When InGa3Sb4 in R3m is calculated with r2SCAN, the volume is 30.4 Å³ per atom.
We ran r2SCAN on ZnN4H8Br2 in C2/m (biaxially strained by -1% in the (001) plane) and found that its volume is 10.2 Å³ per atom.
When TaWCr2P4 in Amm2 (at p = 3 GPa) is calculated with SevenNet-0 (machine-learned potential) (remark: doubtful: it relaxed to a cell whose proportions differ from the given one's by over 8%), the volume is 13.5 Å³ per atom.
When Y3Fe2Si3 in Cmcm is calculated with PBE, the volume is 18.3 Å³ per atom.
When InBN2 in R3m is calculated with r2SCAN, the mean electron mass is 0.20 electron masses.
When β-manganese pyrovanadate (+3% biaxial strain in (100), no Poisson relaxation) is calculated with PET-OMat-S (machine-learned potential), the energy relative to the unstrained cell is 15.59 meV/atom and the mean in-plane stress, positive in tension is 5.811 GPa.
When WTiS4 in Imma is calculated with r2SCAN, the longest distance from S to its first shell of neighbours is 2.435 Å.
We ran MACE-MPA-0 (machine-learned potential) on TiTaWCo9 in P4mm and found that its energy of formation is -0.19 eV per atom.
We ran PBE0@PBE on ordered Mo0.5W0.5SSe in P-6m2 (biaxially strained by +0.75% in the (0001) plane) and found that its calculated band gap is 1.90 eV. As measured, Mo0.5W0.5SSe (alloy, P63/mmc) has an optical gap of 1.74 eV (nanostructure, UV-Vis absorbance).
When GaAlAs2 in P3m1 is calculated with PBE (remark: doubtful), the static permittivity is 14.0.
We ran MACE-MPA-0 (machine-learned potential) on L10 TiGa in P4/mmm (uniaxial strain ε = -2.4% along [001]) and found that its energy relative to the unstrained cell is 3.151 meV/atom and its uniaxial stress, positive in tension is -2.654 GPa.
We ran PBEsol on ZrOS in F-43m and found that its hole mass (harmonic mean over directions) is 0.569 m_e.
When K2LiVS4 in Fddd is calculated with PET-OMat-S (machine-learned potential), the energy of formation is -1.19 eV per atom.
When GeSi2O6 in C2 is calculated with r2SCAN (remark: doubtful: it includes the strain energy of another functional's geometry), the energy of formation is -2.61 eV per atom.
We ran LDA on a freestanding sheet of germanium monoselenide (GeSe) (+6% uniaxial strain along the shortest lattice vector, other dimensions fixed) and found that its energy relative to the unstrained cell is 24.52 meV/atom and its uniaxial stress, positive in tension is 3.151 N/m.
We ran PBE on Li6PBi in P-6m2 and found that its lowest optical phonon at the zone centre (negative if imaginary) is 78.47 cm⁻¹.
When Ag3Cl2Br in P-6m2 is calculated with GW (G0W0@PBE), the calculated band gap is 1.91 eV.
We ran PBE on CdZn3O4 in Amm2 (+1.5% biaxial strain in the (001) plane) (remark: without LO-TO splitting) and found that its top optical phonon is 506 cm⁻¹.
When aluminum nitride (AlN) (cell parameters taken from GaN) is calculated with HSEsol, the calculated band gap is 4.80 eV. Measurements on unstrained AlN (wurtzite, P63mc) find a band gap of 6.2 eV (298 K).
When cubic SRO is calculated with PBE, the density of states within about 0.2 eV of the Fermi level is 0.543 states/eV per atom, the spin polarisation near the Fermi level is 4.91 % and the largest spin moment on one atom is 0.916 μB. Experiment gives SrRuO3 (Pnma) an ordered moment of 1.4 μB (for Ru, at a low temperature, by neutron diffraction, on a powder).
We ran PBE on A15 Ti3Ir in Pm-3n and found that its density of states within about 0.2 eV of the Fermi level is 1.396 states/eV per atom.
When IrCo in R-3m is calculated with rSCAN, the calculated band gap is 0.00 eV.
We ran PBEsol on MoCo3GeSi3 in R3 and found that its density of states within about 0.2 eV of the Fermi level is 0.742 states/eV per atom.
When BTO (BaTiO3) in Pm-3m (cell parameters taken from PbTiO3) is calculated with r2SCAN, the Poisson's ratio (Hill average) is 0.246, the longitudinal speed of sound in a polycrystal is 8.066 km/s, the transverse speed of sound in a polycrystal is 4.679 km/s and the elastic Debye temperature is 673.0 K. In experiments on unstrained BaTiO3 (P4mm), the Poisson's ratio is 0.3 (ceramic, poled, 5.55 g/cm3), the longitudinal speed of sound is 5.5 km/s and the transverse speed of sound is 2.9 km/s.